[PBEsol+SOC] TaB (Cmcm), -0.75% uniaxial strain along [001]: density of states within about 0.2 eV of the Fermi energy = 0.209 states/eV per atom, average Fermi velocity = 5.980 10⁵ m/s
[N12-SX] InRuAs (P-62m): density of states within about 0.2 eV of the Fermi energy = 0.371 states/eV per atom
[GGA-PBEsol] Ni3S (Cmcm), ε_biax = +1.5% in the (001) plane: density of states within about 0.2 eV of the Fermi energy = 1.031 states/eV per atom, strain energy E_s = 3.471 meV atom⁻¹, avg. in-plane stress (+ = tension) = 3.138 GPa
[HSE03] Lu2Zr2Ag (I4/mmm): density of states within about 0.2 eV of the Fermi energy = 1.211 states/eV per atom
[GGA-PBEsol] MgZrZn2 (Fm-3m): density of states within about 0.2 eV of the Fermi energy = 0.318 states/eV per atom, average Fermi velocity = 5.451 10⁵ m/s, Drude ħω_p (rms average over x, y and z) = 4.093 eV, (ρλ)_avg over directions = 19.36 10⁻¹⁶ Ω m²
[r²SCAN] Au5Ag (Cmmm), uniaxial strain ε = -1% along [010]: density of states within about 0.2 eV of the Fermi energy = 0.276 states/eV per atom, strain energy E_s = 0.309 meV atom⁻¹, uniaxial stress (tension positive) = -0.412 GPa
[WC] YCu3P2 (P-3m1): density of states within about 0.2 eV of the Fermi energy = 0.087 states/eV per atom
[HSE] HfV2N (P4/nmm): density of states within about 0.2 eV of the Fermi energy = 0.666 states/eV per atom
[MGGAC] L12 PtNi3, ε_biax = -1% in the (110) plane: density of states within about 0.2 eV of the Fermi energy = 1.127 states/eV per atom, average Fermi velocity = 2.959 10⁵ m/s, electron spin polarization in an energy window around E_F = -73.33 %, maximum site-projected spin moment = 0.872 Bohr magnetons
[TM] Co3Si (P63/mmc), +3% equibiaxial strain in (10-10), other strain components zero: density of states within about 0.2 eV of the Fermi energy = 1.058 states/eV per atom, strain energy E_s = 35.02 meV atom⁻¹, avg. in-plane stress (+ = tension) = 17.13 GPa
[BEEF-vdW] Fe2CoGe (P4/mmm), ε_biax = -1% in the (100) plane: density of states within about 0.2 eV of the Fermi energy = 0.886 states/eV per atom, average Fermi velocity = 2.038 10⁵ m/s, electron spin polarization in an energy window around E_F = -66.41 %, maximum site-projected spin moment = 2.391 Bohr magnetons, strain energy E_s = 0.856 meV atom⁻¹, avg. in-plane stress (+ = tension) = -1.114 GPa
[HSE] Nb3RuCN2 (Immm): density of states within about 0.2 eV of the Fermi energy = 0.462 states/eV per atom
[GGA-PBEsol] boron phosphide (BP) (Fm-3m): density of states within about 0.2 eV of the Fermi energy = 0.375 states/eV per atom, average Fermi velocity = 10.93 10⁵ m/s, energy relative to zinc blende = 982.8 meV atom⁻¹
[rSCAN] Ta2WCu (Fm-3m): density of states within about 0.2 eV of the Fermi energy = 0.791 states/eV per atom, average Fermi velocity = 3.561 10⁵ m/s
[PBEsol+SOC] BaRuIn3 (Pm-3m): density of states within about 0.2 eV of the Fermi energy = 0.632 states/eV per atom
[r2SCAN+SOC] AgIn2 (P4/nmm): density of states within about 0.2 eV of the Fermi energy = 0.336 states/eV per atom
[optB88-vdW] HfZrSe2Te2 (P-3m1), +1% biaxial strain in the (0001) plane: density of states within about 0.2 eV of the Fermi energy = 0.265 states/eV per atom, strain energy E_s = 1.943 meV atom⁻¹, avg. in-plane stress (+ = tension) = 1.092 GPa
[r²SCAN] AgYScAl (F-43m), in the MgYScAl lattice: density of states within about 0.2 eV of the Fermi energy = 0.651 states/eV per atom, average Fermi velocity = 3.343 10⁵ m/s, Drude ħω_p (rms average over x, y and z) = 3.108 eV, (ρλ)_avg over directions = 20.23 10⁻¹⁶ Ω m²
[HSE] TiHfCAs (P-6m2): density of states within about 0.2 eV of the Fermi energy = 0.483 states/eV per atom
[GGA-PBEsol] Ta4WNb (P4/mmm): density of states within about 0.2 eV of the Fermi energy = 1.112 states/eV per atom, shear modulus (VRH average) = 64.80 GPa, modulus of elasticity (Hill average) = 176.8 GPa, stiffness matrix element C11 = 322.6 GPa, stiffness matrix element C12 = 163.0 GPa, stiffness matrix element C13 = 168.0 GPa
[GGA-PBEsol] ε-Ag3Sn (Pmmn), ε_biax = -1% in the (001) plane: density of states within about 0.2 eV of the Fermi energy = 0.272 states/eV per atom, strain energy E_s = 1.463 meV atom⁻¹, avg. in-plane stress (+ = tension) = -1.252 GPa
[HSE] InY4Zn2Al (R-3m): density of states within about 0.2 eV of the Fermi energy = 0.453 states/eV per atom
[GGA-PBEsol] AlHf4N4 (I4/m), external pressure of 8 GPa: density of states within about 0.2 eV of the Fermi energy = 0.392 states/eV per atom
[WC] ScTiRh (P-62m): density of states within about 0.2 eV of the Fermi energy = 1.238 states/eV per atom
[BEEF-vdW] Zr3IrCu2Zn3 (P-62m): density of states within about 0.2 eV of the Fermi energy = 0.729 states/eV per atom
[r²SCAN] W2Mo (Cmmm): density of states within about 0.2 eV of the Fermi energy = 0.451 states/eV per atom, Drude ħω_p (rms average over x, y and z) = 7.181 eV, (ρλ)_avg over directions = 8.361 10⁻¹⁶ Ω m²
[GGA-PBEsol] Al5N4As (Imm2): density of states within about 0.2 eV of the Fermi energy = 0.094 states/eV per atom
[GGA-PBEsol] Ba2Au (Amm2): density of states within about 0.2 eV of the Fermi energy = 0.874 states/eV per atom, average Fermi velocity = 3.329 10⁵ m/s, shear modulus (VRH average) = 10.30 GPa, modulus of elasticity (Hill average) = 26.84 GPa, Drude ħω_p (rms average over x, y and z) = 2.940 eV, (ρλ)_avg over directions = 25.37 10⁻¹⁶ Ω m²
[N12] Zr4N2TeSe (P-6m2): density of states within about 0.2 eV of the Fermi energy = 0.444 states/eV per atom
[BEEF-vdW] Ca3MgCu2 (P4/mmm), ε_biax = -0.5% in the (100) plane: density of states within about 0.2 eV of the Fermi energy = 0.862 states/eV per atom, strain energy E_s = 0.195 meV atom⁻¹, avg. in-plane stress (+ = tension) = -0.236 GPa
[HSE] WMo (Cmmm): density of states within about 0.2 eV of the Fermi energy = 0.390 states/eV per atom, average Fermi velocity = 9.227 10⁵ m/s
[r2SCAN+SOC] B1 zirconium mononitride, ε_biax = -1.6% in the (110) plane: density of states within about 0.2 eV of the Fermi energy = 0.313 states/eV per atom, average Fermi velocity = 10.47 10⁵ m/s, Drude ħω_p (rms average over x, y and z) = 8.944 eV, (ρλ)_avg over directions = 6.754 10⁻¹⁶ Ω m² [measured: ZrN (Fm-3m): plasma energy = 7.35 eV (film, 295 K, Drude-Lorentz fit to published optical spectra)]